DFT results

compound & symmetry & case & method & remark & result & observed \\
\hline
TcIr$_3$Al$_4$ & Pmmm, #47 & - & DFT-r2SCAN & - & density 12.04 g/cm³; energy above competing phases 15 meV/atom; cohesive energy 6.15 eV/atom; states at Fermi level 0.25 per eV per atom & - \\
BaLu$_2$O$_4$ & Cmcm, #63 & - & DFT-r2SCAN & - & electronic permittivity by r2SCAN 4.10 & - \\
Hg$_2$CdTe$_3$ & Imm2, #44 & temperature: 300 & r2SCAN+rVV10 & without scattering by electrons & lattice thermal conductivity in its best direction at 300 K by the Boltzmann equation in r2SCAN 0.70 W/(m K); mean lattice thermal conductivity with one isotope of each element at 300 K by the Boltzmann equation in r2SCAN 0.67 W/(m K); lattice thermal conductivity along a at 300 K by the Boltzmann equation in r2SCAN 0.70 W/(m K); lattice thermal conductivity along b at 300 K by the Boltzmann equation in r2SCAN 0.62 W/(m K); lattice thermal conductivity along c at 300 K by the Boltzmann equation in r2SCAN 0.68 W/(m K) & - \\
Ag3Al4 & R-3m & - & r2SCAN+D4 & - & shear modulus 42 GPa; Young's modulus 112 GPa & - \\
LaRhBi2 & P4/nmm & - & r2SCAN+rVV10 & - & density 10.34 g/cm³; energy above competing phases 21 meV/atom; cohesive energy 4.52 eV/atom; states at Fermi level 0.57 per eV per atom & - \\
C40 TiSi2 & P6222 & - & DFT-r2SCAN & - & energy of formation -0.51 eV per atom & TiSi2 (Fddd): formation enthalpy = -42.9 kcal/mol (298 K) \\
6H-SiC & P63mc & - & DFT-r2SCAN & - & mean electron mass 0.50 electron masses & electron mass = 0.69 m_e (6H) \\
NaGeSbTe$_3$ & P3m1, #156 & - & r2SCAN+rVV10 & - & density 5.60 g/cm³; energy above competing phases 23 meV/atom; cohesive energy 2.93 eV/atom & Ge0.5Na0.5Sb0.5Te1.5 (alloy, cubic, Fm-3m): density = 5.64 g/cm³ (X-ray density, metastable, quenched) \\
Al$_2$V$_4$O$_9$ & P-3c1, #165 & - & DFT-r2SCAN & - & bulk modulus 232 GPa & - \\
Ruddlesden-Popper Sr2TiO4 & I4/mmm & - & vdW-DF3-opt2 & - & volume 13.5 Å³ per atom & volume = 13.58 Å³/atom (diffraction) \\
YMoN$_2$ & P-1, #2 & - & DFT-r2SCAN & - & electron mass in the lightest direction 0.70 mₑ; electron mass in the heaviest direction 1.37 mₑ; electrons' distance to the next band at their edge 0.44 eV; electrons' least distance to the next band, among the states near their edge 0.33 eV; distance from the electrons' edge to the other spin's 0.00 eV; hole mass in the lightest direction 0.53 mₑ & - \\
Ca$_4$MgSn$_3$ & I4/mcm, #140 & - & r2SCAN+rVV10, from the Fermi surface & - & mean plasma frequency 1.86 eV & - \\
CoPSe & Pbca, #61 & temperature: 600, carriers: holes, doping: 19 & strained cells' stresses (r2SCAN+rVV10) & - & longitudinal modulus, as AMSET was given it 299 GPa & - \\
W$_3$Sn & Pm-3n, #223 & - & DFT-r2SCAN & - & spin polarisation of the current, negative for the minority spin 0.00 %; lowest plasma frequency of any direction 5.45 eV; highest plasma frequency of any direction 5.45 eV; resistivity times mean free path 10.3 10⁻¹⁶ Ω m²; resistivity times mean free path, along the best axis 10.3 10⁻¹⁶ Ω m²; resistivity times mean free path, along the worst axis 10.3 10⁻¹⁶ Ω m² & - \\
Mg$_2$ZnTe$_3$ & Cc, #9 & - & a photodiode's simulation (drift-diffusion, with HSE06's gap and AMSET on r2SCAN's bands) & - & photodiode bandwidth 10.44 GHz; bandwidth-efficiency product 10.44 GHz; saturation current density 588.1 A/cm²; quantum efficiency at 355 nm 100 % & - \\
Sn$_2$IF$_3$ & C222$_1$, #20 & - & DFT-HSE06 & - & energy of formation -1.85 eV per atom & - \\
In$_4$Te & I4/m, #87 & (210)-oriented surface & r2SCAN+rVV10 & - & work function 4.00 eV & - \\
ZrGeTe$_3$ & Pnma, #62 & - & r2SCAN+rVV10 & - & energy of formation -0.62 eV per atom & - \\
MgAl2SnAs4 & I-42m & - & r2SCAN+rVV10 & - & density 4.15 g/cm³; energy above competing phases 12 meV/atom; cohesive energy 3.62 eV/atom & - \\
SrPrCuGaO5 & Cc & - & DFT-r2SCAN & - & bulk modulus 121 GPa & - \\
orthorhombic Sr$_2$Si & Pnma, #62 & - & DFT-r2SCAN & - & net moment 0.00 μB per atom & - \\
InGeAs & Imm2, #44 & - & Boltzmann equation in r2SCAN+rVV10 & - & share of the lattice thermal conductivity that is tunnelling between modes at 300 K by the Boltzmann equation in r2SCAN 0.43 %; mean width of the phonons, as a share of their frequency, at 300 K by the Boltzmann equation in r2SCAN 0.85 % & - \\
Sc$_3$AuO & I4/mcm, #140 & (001)-oriented surface & r2SCAN+rVV10 & - & surface energy 1.82 J/m² & - \\
SmAsTe & Pnma, #62 & (101)-oriented surface & r2SCAN+rVV10 & 4f levels left out & ionization potential 4.26 eV & - \\
PuIn$_3$ & Pm-3m, #221 & - & DFT-r2SCAN & - & density 9.72 g/cm³; energy above competing phases -66 meV/atom; cohesive energy 3.04 eV/atom; states at Fermi level 0.69 per eV per atom & density = 9.9 g/cm³ (partially ordered AuCu3 type, X-ray) \\
Cu$_2$CdIn$_2$Se$_5$ & C222$_1$, #20 & - & DFT-HSE06 & - & theoretical band gap 0.90 eV & - \\
CaBi$_4$S$_7$ & Cm, #8 & (20-3)-oriented surface & r2SCAN+rVV10 & - & surface energy 0.51 J/m² & - \\
FeIn$_3$Ti$_2$O$_{10}$ & P2$_1$, #4 & - & Meep, on r2SCAN+U with the gap of HSE06 & - & wire-grid extinction ratio at 248 nm 25.1 dB; wire-grid transmittance at 248 nm 46 % & - \\
CdGe$_2$O$_5$ & P-1, #2 & - & DFT-r2SCAN & - & net moment 0.00 μB per atom & - \\
Ba$_3$Mo$_2$O$_7$ & I4/mmm, #139 & - & DFT-HSE06 & - & theoretical band gap 1.38 eV & - \\
ZnBe$_2$S$_3$ & Fdd2, #43 & - & Boltzmann equation in r2SCAN & - & mean width of the phonons, as a share of their frequency, in r2SCAN at 300 K 0.6 %; mean lattice thermal conductivity at 300 K by the Boltzmann equation in r2SCAN 19.83 W/(m K) & - \\
AgZn$_2$GaS$_4$ & I-42m, #121 & - & strained cells' stresses (r2SCAN+rVV10) & - & longitudinal modulus, as AMSET was given it 114 GPa & - \\